Computed values

Measurements on unstrained GaAs (F-43m) find a volume of 22.59 Å³/atom (diffraction). Within SCAN, zinc-blende GaAs (F-43m) (+1.5% uniaxial strain along [001]) is found to have a V/N of 23.0 A^3/atom.

Within DFT-PBEsol, CoPd₅ (P6̄2m, No. 189) (biaxially strained by +2.25% in the (101̄0) plane) is found to have a V/N of 14.4 A^3/atom.

Experiment gives Al2Se3 (Cc) a volume of 24.63 Å³/atom (diffraction). Within DFT-PBEsol, Al2Se3 (Imm2) is found to have a V/N of 24.6 A^3/atom.

Within PET-OMAD-S (machine-learned potential), La₂TaNbSe₈ (C2, No. 5) is found to have a V/N of 25.9 A^3/atom.